{"compound": "HfZr3C4", "space_group": "Pm-3m", "system": "keeping the HfNb3C4 lattice", "method": "r2SCAN", "electron-phonon resistivity at 300 K [μΩ·cm]": 11}
{"compound": "SrCaSn2TeS3", "space_group": "Pm", "method": "r2SCAN", "average distance d_avg from Te to the 6 nearest atoms [Å]": 3.203, "average distance d_avg from S to the 6 nearest atoms [Å]": 3.048}
{"compound": "Pt2Te2Cl3F", "space_group": "P1", "method": "rVV10", "bulk modulus B [GPa]": 26}
{"compound": "K2LiP", "space_group": "R3m", "method": "HSEsol", "calculated energy band gap [eV]": 0.9}
{"compound": "Nb4CN3", "space_group": "Pmm2", "method": "PBEsol", "V/N [Å3/atom]": 11}
{"compound": "dibarium nitride (Ba2N)", "space_group": "P4/nmm", "system": "keeping the Ba2O lattice", "measured": "unstrained Ba2N (R-3m): band gap = 0 eV (metallic, no gap)", "method": "PBEsol", "calculated energy band gap [eV]": 0.0}
{"compound": "Hf4RuCo", "space_group": "I422", "method": "SOGGA", "calculated energy band gap [eV]": 0.0}
{"compound": "ScHfN", "space_group": "P-6m2", "method": "LDA", "average DOS within approximately ±0.2 eV of the Fermi level [states/eV per atom]": 0.368}
{"compound": "Rh2CdZn3", "space_group": "Cmmm", "method": "SevenNet-l3i5 (machine-learned potential)", "remark": "doubtful: it relaxed to a cell whose proportions differ from the given one's by over 8%", "ΔEf [eV per atom]": -0.3}
{"compound": "B3P2Sb", "space_group": "Imm2", "system": "P = 2 GPa", "method": "r2SCAN", "unit-cell parameter a [Å]": 3.345, "b lattice parameter [Å]": 10.05, "lattice constant c [Å]": 4.760, "theoretical density [g/cm³]": 4.486, "average nearest-neighbour interatomic distance [Å]": 1.991, "minimum first-shell coordination distance d_min of B [Å]": 1.945}
{"compound": "TiNbIn2", "space_group": "P4/mmm", "method": "PBEsol", "electron-phonon resistivity at 300 K [μΩ·cm]": 18}
{"compound": "frankdicksonite (barium difluoride)", "system": "biaxial ε∥ = -3%, (001) plane", "measured": "unstrained BaF2 (fluorite, Fm-3m): smallest direct gap = 11.0 eV (single crystal, Γ15-Γ1 interband transition, above exciton peak, reflection spectra)", "method": "PBEsol", "calculated direct gap Eg,dir [eV]": 6.990}
{"compound": "TiVGe", "space_group": "P4/nmm", "system": "[001]–[110] shear strain: +2.4%", "method": "r2SCAN", "average DOS within approximately ±0.2 eV of the Fermi level [states/eV per atom]": 0.530, "unscreened plasma energy averaged over polarisation directions [eV]": 3.810, "direction-averaged resistivity scaling figure of merit (ρ0λ) [10⁻¹⁶ Ω m²]": 13.73, "energy difference ΔE with respect to the unstrained lattice [meV atom⁻¹]": 2.513, "shearing stress (τ) [GPa]": 2.242}
{"compound": "Cu3TaS3Te", "space_group": "R3m", "method": "PET-MAD-S 1.6 (machine-learned potential)", "C44 [GPa]": 31.59, "ν_VRH": 0.246, "longitudinal sound velocity vl (polycrystalline) [km/s]": 3.604, "transverse acoustic velocity vT in polycrystalline form [km/s]": 2.092, "elastic Debye temperature θD [K]": 246.4}
{"compound": "MgOBr", "space_group": "C2/m", "method": "rVV10", "ΔEf [eV per atom]": -1.7}
{"compound": "L10 PtPd", "space_group": "P4/mmm", "system": "keeping the MnPd lattice", "method": "PBEsol", "average nearest-neighbour interatomic distance [Å]": 2.647, "average nearest-neighbor distance at the 14-coordinate Pt site [Å]": 2.822}
{"compound": "Ti5Si", "space_group": "R32", "method": "vdW-DF2", "average DOS within approximately ±0.2 eV of the Fermi level [states/eV per atom]": 1.044}
{"compound": "CoRh2Pt", "space_group": "I-4m2", "system": "keeping the RuRh2Pt lattice", "method": "PBEsol+SOC", "average DOS within approximately ±0.2 eV of the Fermi level [states/eV per atom]": 1.503, "maximum site-projected spin moment [Bohr magnetons]": 1.885, "maximum magnitude of the site-projected orbital moment [Bohr magnetons]": 0.106}
{"compound": "BeZn4Se3Te2", "space_group": "Imm2", "system": "-0.5% uniaxial strain along [010]", "method": "PBEsol", "lowest optical phonon frequency at Γ (imaginary shown as negative) [cm-1]": 44.64}
{"compound": "Ba3CaTe4", "space_group": "P4/mmm", "method": "PBEsol", "C13 [GPa]": 9.83, "C33 [GPa]": 81.49, "C44 [GPa]": 11.82, "ν_VRH": 0.264, "longitudinal sound velocity vl (polycrystalline) [km/s]": 3.395, "transverse acoustic velocity vT in polycrystalline form [km/s]": 1.921}
{"compound": "Nb3Mo3Ge2Si", "space_group": "P-62m", "method": "LDA", "ΔEf [eV per atom]": -0.5}
{"compound": "In3GaTeS3", "space_group": "Pm", "system": "biaxial ε∥ = +1.5%, (001) plane", "method": "r2SCAN+D3(BJ)", "V/N [Å3/atom]": 26}
{"compound": "Mg2HgZnTe4", "space_group": "Pmm2", "system": "biaxial ε∥ = +0.8%, (100) plane", "method": "r2SCAN", "lowest optical phonon frequency at Γ (imaginary shown as negative) [cm-1]": 26.82, "orientationally averaged electronic relative permittivity εr,∞": 7.074, "static refractive index n(0) averaged over directions": 2.660}
{"compound": "RhAg2Ga", "space_group": "P4/mmm", "method": "PBEsol", "bulk modulus B [GPa]": 157}